Computed values

[DFT-PBEsol] Co6NiPt (space group P4/mmm), 1 + 1 superlattice: ΔH_f = 0.02 eV/atom
[DFT (r2SCAN)] BaSrLa₂N₂O₂ (space group R3m), 2/2 SL: ΔH_f = -2.22 eV/atom
[vdW-DF-cx] VPt (space group P4/mmm) (remark: doubtful: it includes the strain energy of another functional's geometry): ΔH_f = -0.58 eV/atom
[PET-OMat-S (machine-learned potential)] OsRuN₄ (space group Pmn2₁), 2/2 SL: ΔH_f = 0.36 eV/atom
[DFT (LDA)] Hg₂SnGeAs₂P₂ (space group C2), 1/1 SL (remark: doubtful: it includes the strain energy of another functional's geometry): ΔH_f = 0.01 eV/atom
[hybrid DFT (HSE06)] BeGa2Te4 (space group I-4): ΔH_f = -0.45 eV/atom
[DFT (r2SCAN)] ordered Mo₀.₅W₀.₅Fe₃ (space group C2/m), 2/2 SL (remark: doubtful): ΔH_f = 0.15 eV/atom
[optB88-vdW] MgHgCd2Se4 (space group I-4), 1 + 1 superlattice (remark: doubtful: it includes the strain energy of another functional's geometry): ΔH_f = -0.65 eV/atom
[PBEsol+D3(BJ)] Zn₂SnGeAs₄ (space group Pc), 2/2 SL (remark: doubtful: it includes the strain energy of another functional's geometry): ΔH_f = -0.06 eV/atom
[DFT (r2SCAN)] ZrTiGaC (space group Pm), 1/1 SL: ΔH_f = -0.83 eV/atom
[DFT (r2SCAN)] TiVB2 (space group P21/m), 4 + 4 superlattice: ΔH_f = -0.88 eV/atom
[DFT-PBEsol] Zr₄CoPt (space group I422): ΔH_f = -0.52 eV/atom
[OFR2] MgTaAu₂ (space group P4/mmm): ΔH_f = -0.27 eV/atom
[r2SCAN+D3(BJ)] ordered Ba₀.₅Sr₀.₅At₂ (space group P-3m1), 2/2 SL: ΔH_f = -1.99 eV/atom
[LAK] CaTlSCl, sheet (remark: doubtful: it includes the strain energy of another functional's geometry): ΔH_f = -1.82 eV/atom
[r2SCAN+D3(BJ)] GaInSeS (space group P3m1): ΔH_f = -0.70 eV/atom
[DFT (r2SCAN)] Ti₂CdAu (space group P2₁/m), 2/2 SL: ΔH_f = -0.25 eV/atom
[PET-OMat-S (machine-learned potential)] Ti₆NbMoCu₄ (space group Pmmm), 2/2 SL: ΔH_f = -0.06 eV/atom
[DFT (r2SCAN)] La2NiCuAs2 (space group P-6m2): ΔH_f = -1.13 eV/atom
[DFT-PBEsol] magnesium titanate (MgTiO₃) (space group Cmcm): ΔH_f = -2.94 eV/atom; vs experiment: MgTiO3 (R-3): formation enthalpy -1570 kJ/mol (298 K, Kubaschewski's thermochemical tables)
[MACE-MPA-0 (machine-learned potential)] TaCo₃ (space group I4/mmm): ΔH_f = -0.18 eV/atom
[DFT-PBEsol] HfZrIr₃Ni₃ (space group Pmm2), 1/1 SL: ΔH_f = -0.63 eV/atom
[DFT-PBEsol] Ir₄Rh (space group I4/m): ΔH_f = -0.01 eV/atom
[RPA@r2SCAN] Pt2Al3 (space group P-3m1): ΔH_f = -1.03 eV/atom; vs experiment: formation enthalpy -475 kJ/mol (quoted from the de Boer and Pretorius compilations)